In the lab, TiO2 (P42/mnm) shows a volume of 10.41 Å³/atom (diffraction). We ran DFT-PBEsol on rutile (TiO₂) and found that its mean atomic volume is 10.4 A^3/atom.